First-principles data

compound  symmetry  system  measured  method  result
Mg5Zn4  I4/mmm  -  -  HSE06 hybrid DFT  D(E) averaged from about 0.4 eV below to about 0.4 eV above EF 0.303 states/eV per atom
γ-Ni  -  -  shear modulus = 80 GPa, Young's modulus = 207 GPa (fcc, average), C11 = 250.8 GPa (10 MHz pulse-echo), C12 = 155 GPa (single crystal, mean of published measurements)  r2SCAN meta-GGA  D(E) averaged from about 0.4 eV below to about 0.4 eV above EF 1.215 states/eV per atom; spin polarisation near the Fermi level -77.79 %; GH 106.2 GPa; Hill Young's modulus EH 274.1 GPa; C11 309.7 GPa; C12 172.3 GPa
Ca2PtAu  P4/mmm  copper-on-gold substitution, 1 out of 8  -  r2SCAN+SOC  D(E) averaged from about 0.4 eV below to about 0.4 eV above EF 0.433 states/eV per atom
Au2Cu4Sn5Bi  P3m1  -  -  SOGGA  D(E) averaged from about 0.4 eV below to about 0.4 eV above EF 0.368 states/eV per atom
Ta3WCr8  P3m1  manganese-on-chromium substitution (site 2 of 4), 1 out of 24  -  HSE06 hybrid DFT  D(E) averaged from about 0.4 eV below to about 0.4 eV above EF 0.631 states/eV per atom
A15 Nb3Ge  -  -  -  r2SCAN meta-GGA  D(E) averaged from about 0.4 eV below to about 0.4 eV above EF 1.048 states/eV per atom
Pt2In3  P-3m1  Zn substituting for In (11-fold site), 1 in 18  -  r2SCAN meta-GGA  D(E) averaged from about 0.4 eV below to about 0.4 eV above EF 0.231 states/eV per atom
Ta3V2Ni  Cmmm  -  -  HSE06 hybrid DFT  D(E) averaged from about 0.4 eV below to about 0.4 eV above EF 0.784 states/eV per atom
Hf6PdIn2  P-62m  -  -  r2SCAN meta-GGA  D(E) averaged from about 0.4 eV below to about 0.4 eV above EF 0.850 states/eV per atom
LaIrAl  P-62m  -  -  DFT (PBEsol)  D(E) averaged from about 0.4 eV below to about 0.4 eV above EF 0.693 states/eV per atom
ZrPd14Bi  P4/mmm  neutral bismuth-on-palladium antisite (site 2 of 5), 32 atoms/cell  -  SOGGA  D(E) averaged from about 0.4 eV below to about 0.4 eV above EF 0.886 states/eV per atom
Ag2CuSnS4  I-4  As substituting for S, 6.25% As  -  r2SCAN meta-GGA  D(E) averaged from about 0.4 eV below to about 0.4 eV above EF 0.523 states/eV per atom